Calculated properties

formula & symmetry & case & functional & result & observed \\
\hline
WNiPt & C2/c & - & r2SCAN, from the Fermi surface & average plasma frequency ω$_p$ 4.26 eV & - \\
Ba$_7$PoS$_6$ & R$\bar{3}$ & - & r2SCAN+rVV10 & computed E$_g$ 2.1 eV & - \\
mattagamite (cobalt ditelluride) & - & - & r2SCAN+rVV10 & computed E$_g$ 0.0 eV & band gap 0 eV (a metal, no gap) \\
KTcO3 & Pm-3m & - & r2SCAN meta-GGA & magnetic moment 0.0 Bohr magnetons per atom & - \\
MgRhCuCdSb$_2$ & Cc & (10$\bar{1}$) surface & r2SCAN+rVV10 & surface energy γ 1.1 J/m2 & - \\
ThCo & Cmcm & - & a search for other structures (r2SCAN+rVV10, from learned potentials' guesses) & energy of the lowest competing structure found in a search relative to this crystal 35 meV/atom & - \\
Hf16Ag8SiTe7 & P4mm & - & r2SCAN meta-GGA & atomic volume 22 Å³/atom & - \\
Y$_2$Zr$_5$N$_8$ & R$\bar{3}$m & - & r2SCAN meta-GGA & ρ$_{calc}$ 6.39 g cm⁻³; energy above the lowest-energy combination of other phases 112 meV/atom; cohesive energy per atom 6.81 eV per atom; DOS at the Fermi level 0.11 per eV per atom & - \\
TlBa2AlS4 & Pnma & - & HSE06 hybrid DFT & computed E$_g$ 3.8 eV & - \\
Ba$_2$NdN$_2$ & R$\bar{3}$m & - & r2SCAN+rVV10 & weighted surface energy of the Wulff shape 0.47 J/m2; flatness of the Wulff polyhedron 1.28; elongation ratio of the Wulff shape 1; degree of sphericity of the equilibrium crystal habit 0.91; ΔE$_f$ (5 nm particle) -0.906 eV per atom & - \\
ScTi$_2$N$_3$ & C2/m & H interstitial (H$_{i}$) & r2SCAN meta-GGA & E$_{bind}$ (single H interstitial) -2.06 eV; ΔV on adding one H atom 4.4 Å³; H-induced change in net cell magnetic moment (one atom added) 0.00 μB & - \\
anatase titanium dioxide & - & - & HSE06 hybrid DFT & computed E$_g$ 3.6 eV & band gap 3.2 eV (anatase) \\
BaNd$_2$Ir$_2$H$_{12}$Te & C2/m & (110) surface & r2SCAN meta-GGA & surface energy γ 0.3 J/m2 & - \\
half-Heusler TiPtGe & F-43m & - & r2SCAN meta-GGA & magnetic moment 0.0 Bohr magnetons per atom & - \\
Tl$_3$Y$_5$O$_{12}$ & Pba2 & - & HSE06 hybrid DFT & magnetic moment 0.0 Bohr magnetons per atom & - \\
LaAuN$_2$ & C2/m & ISPIN = 1 & r2SCAN meta-GGA & atomic volume 17 Å³/atom & - \\